{"formula": "calcium zinc oxide Ca3ZnO4", "sg": "Pm", "xc": "MACE-MPA-0 (machine-learned potential)", "bulk modulus [GPa]": 80}
{"formula": "In4PAsSb2", "sg": "Amm2", "xc": "PBEsol", "bulk modulus [GPa]": 50}
{"formula": "Ag5In", "sg": "R32", "xc": "PBEsol", "bulk modulus [GPa]": 110}
{"formula": "Lu2SbTe", "sg": "P4/mmm", "xc": "r2SCAN", "bulk modulus [GPa]": 69}
{"formula": "Ti2SnAsTe2", "sg": "P-4m2", "xc": "HSE06+D3(BJ)", "bulk modulus [GPa]": 108}
{"formula": "tantalum titanium silicide TaTiSi", "sg": "I4/mmm", "xc": "HSE06", "bulk modulus [GPa]": 190}
{"formula": "hafnium tantalum carbide Hf2TaC3", "sg": "I4/mmm", "xc": "PET-OMAD-S (machine-learned potential)", "bulk modulus [GPa]": 255}
{"formula": "WSn2", "sg": "I4/mcm", "xc": "PBEsol", "bulk modulus [GPa]": 139}
{"formula": "ScSi2TaO8", "sg": "I-4", "xc": "PET-OMAD-S (machine-learned potential)", "bulk modulus [GPa]": 237}
{"formula": "Sc6Ir3Ni2Pd intermetallic", "sg": "Cmmm", "xc": "PET-OMat-S (machine-learned potential)", "bulk modulus [GPa]": 128}
{"formula": "BaSrBiTaO6", "sg": "R3", "xc": "PBEsol", "bulk modulus [GPa]": 122}
{"formula": "scandium palladium silicide ScPd2Si2", "sg": "I4/mmm", "xc": "SevenNet-l3i5 (machine-learned potential)", "bulk modulus [GPa]": 137}
{"formula": "Cs4Na2AsP", "sg": "P-6m2", "xc": "PBEsol", "bulk modulus [GPa]": 11}
{"formula": "SrGeV2O8", "sg": "P-3", "xc": "PBEsol", "bulk modulus [GPa]": 34}
{"formula": "NiNbAl2 intermetallic", "sg": "P4/mmm", "xc": "PET-OMAD-S (machine-learned potential)", "bulk modulus [GPa]": 154}
{"formula": "Ga3AlAsSb3", "sg": "P3m1", "xc": "PBEsol", "bulk modulus [GPa]": 55}
{"formula": "AlGa2NAs2", "sg": "Imm2", "xc": "PET-MAD-S 1.6 (machine-learned potential)", "bulk modulus [GPa]": 93}
{"formula": "rubidium sodium silver sulfide RbNa2AgS2", "sg": "Pnnm", "xc": "HSE06", "bulk modulus [GPa]": 15}
{"formula": "AgBiF4", "sg": "P4/mmm", "xc": "PBEsol", "bulk modulus [GPa]": 80}
{"formula": "hcp Au", "sg": "P63/mmc", "xc": "PBEsol", "bulk modulus [GPa]": 173, "measured": "Au (Fm-3m): bulk modulus 173 GPa"}
{"formula": "lithium yttrium lutetium phosphide Li6YLuP4", "sg": "C2/m", "xc": "PET-OMAD-S (machine-learned potential)", "bulk modulus [GPa]": 62}
{"formula": "silver platinum gallium silicide Ag4Pt2GaSi", "sg": "P-6m2", "xc": "PBEsol", "bulk modulus [GPa]": 138}
{"formula": "Ta3Nb3As3Sb2P", "sg": "C2", "xc": "PBEsol", "bulk modulus [GPa]": 170}
{"formula": "BaSbAsO6", "sg": "P312", "xc": "PBEsol", "bulk modulus [GPa]": 104}
{"formula": "tungsten vanadium silicide W2VSi2", "sg": "P4/mbm", "xc": "SevenNet-0 (machine-learned potential)", "bulk modulus [GPa]": 184}
{"formula": "Cd2Si2P3As", "sg": "C2", "xc": "PBEsol", "bulk modulus [GPa]": 79}
{"formula": "ordered Ta0.5Nb0.5Bi", "sg": "Pmm2", "xc": "PBEsol", "bulk modulus [GPa]": 125}
{"formula": "CuSiSbS", "sg": "R3m", "xc": "PET-OMAD-S (machine-learned potential)", "bulk modulus [GPa]": 66}
{"formula": "PbSi4C5", "sg": "P3m1", "xc": "PBEsol", "bulk modulus [GPa]": 187}
{"formula": "cadmium mercury zinc sulfide CdHgZn2S4", "sg": "R3m", "xc": "SevenNet-0 (machine-learned potential)", "bulk modulus [GPa]": 58}
{"formula": "TaWMo2P4", "sg": "Fmm2", "xc": "PBEsol", "bulk modulus [GPa]": 236}
{"formula": "RbHCl2", "sg": "I4/mcm", "xc": "PBEsol", "bulk modulus [GPa]": 14}